Computed values

## ZnTiWO6 (Cm), -1% uniaxial strain along [100]
LDA results
volume: 11.3 Å³/atom

## rutile zinc(II) fluoride (P4₂/mnm, no. 136), under uniaxial strain of +3% in the [001] direction
LDA results
volume: 11.2 Å³/atom
experiment: unstrained ZnF2 (P42/mnm): volume = 11.55 Å³/atom (diffraction)

## Ti₂Ru₃RhAl₂ (P4/mmm, no. 123)
PBE results
volume: 14.2 Å³/atom

## Mg₃BiPAs₂ (P-6m2, no. 187)
PBEsol results
volume: 29.2 Å³/atom

## Mg₁₀TlIn (C2, no. 5)
PET-MAD-S 1.6 (machine-learned potential) results
volume: 22.7 Å³/atom

## BaCaTi₂O₆ (Imm2, no. 44), (001)-plane biaxial strain: -1%
PBEsol results
volume: 12.1 Å³/atom

## BaSrPb₂O₆ (P4/mmm, no. 123)
PBE results
volume: 16.5 Å³/atom

## CdI2-type platinum(IV) selenide, (0001)-plane biaxial strain: +2%
PBE+D3(BJ) results
volume: 20.0 Å³/atom
experiment: unstrained PtSe2 (P-3m1): volume = 20.18 Å³/atom (diffraction)

## Sc3In2N5 (R-3m), -0.75% biaxial strain in the (0001) plane
PBE results
volume: 12.0 Å³/atom

## BaSrPd₄Bi₄ (C2/m, no. 12)
PET-OMAD-S (machine-learned potential) results
volume: 25.7 Å³/atom

## Ag₂InSn (P-6m2, no. 187)
PBE results
volume: 22.2 Å³/atom

## Hf₃TiO₈ (I-42m, no. 121)
rVV10+U results
volume: 11.3 Å³/atom

## MnCoNi₆ (P4/mmm, no. 123)
MEAM (force field) results
volume: 11.1 Å³/atom

## YBi₂O₄Cl (P4/mmm, no. 123), under uniaxial strain of +0.75% in the [001] direction
PET-MAD-S 1.6 (machine-learned potential) results
volume: 16.8 Å³/atom
experiment: unstrained YBi2O4Cl (P4/mmm): volume = 16.46 Å³/atom (diffraction)

## BaSrHfTiO6 (P4/nmm)
r2SCAN results
volume: 13.4 Å³/atom

## MgAs₂O₆ (P-42₁m, no. 113)
PBEsol results
volume: 9.9 Å³/atom

## RbLi₄La (P6/mmm, no. 191), under uniaxial strain of -2% in the [0001] direction
MACE-MPA-0 (machine-learned potential) results
volume: 36.3 Å³/atom

## red copper oxide (Pn-3m, no. 224), (001)-plane biaxial strain: +2.4%
RPBE results
volume: 13.8 Å³/atom
experiment: unstrained Cu2O (Pn-3m): volume = 12.96 Å³/atom (diffraction)

## Bi₄O₄TeSe (Cmmm, no. 65)
SevenNet-l3i5 (machine-learned potential) results
volume: 20.0 Å³/atom

## Ta3Zr2NbN3 (Cm), +1.5% biaxial strain in the (001) plane
PET-OMat-S (machine-learned potential) results
volume: 14.5 Å³/atom

## YSc₂Al₂N₅ (R3m, no. 160), (0001)-plane biaxial strain: -1%
PET-MAD-S 1.6+D3(BJ) (machine-learned potential) results
volume: 10.4 Å³/atom

## In₅GaAs₆ (P3m1, no. 156)
PBE results
volume: 28.7 Å³/atom

## GeSiO₄ (I-4, no. 82)
PBE results
volume: 15.9 Å³/atom

## MgCdZn₂O₄ (Amm2, no. 38)
PET-OMat-S (machine-learned potential) results
volume: 14.0 Å³/atom